First-principles data

PtBiTe (Pmn2₁) was studied in DFT-PBEsol, where its atomic volume equals 25.8 Å³/atom. Within MACE-MPA-0 (machine-learned potential), MgCdInBi (Pmmm) (-0.8% uniaxial strain along [001]) (remark: doubtful: it relaxed to a cell whose proportions differ from the given one's by over 8%) is found to have an atomic volume of 26.1 Å³/atom. Within PBEsol+D3(BJ), ordered GaP₀.₂As₀.₈ (I4̄m2) is found to have an atomic volume of 21.5 Å³/atom. wurtzite ZnO (P63mc) (-1% uniaxial strain along [11-20]) was studied in HISS, where its atomic volume equals 11.7 Å³/atom. Experiment gives unstrained ZnO (P63mc) a volume of 11.90 Å³/atom (293 K, diffraction). Zn4TaNbN6 (Cm) was studied in PET-OMat-S (machine-learned potential), where its atomic volume equals 13.0 Å³/atom. Sc₂AuZn (P4/mmm) was studied in DFT-HSE06, where its atomic volume equals 19.1 Å³/atom. Ti₃Mo₂Pt (P4/mmm) was studied in DFT-HSE06, where its atomic volume equals 15.5 Å³/atom. CuSnSbTe (R3m) was studied in HSE12s, where its atomic volume equals 30.4 Å³/atom. Within DFT-PBEsol, SrZn2Cl2F4 (Cm) is found to have an atomic volume of 17.0 Å³/atom. Within rVV10, 4H-GaSe (-2% uniaxial strain along [11-20]) is found to have an atomic volume of 25.4 Å³/atom. Experiment gives unstrained GaSe (P63mc) a volume of 24.41 Å³/atom (diffraction). CdGeAsSb (Cc) (+1% biaxial strain in the (100) plane) was studied in DFT-r2SCAN, where its atomic volume equals 28.7 Å³/atom. Within DFT-r2SCAN, Nb₂W₂MoC₅ (P3m1) is found to have an atomic volume of 10.8 Å³/atom.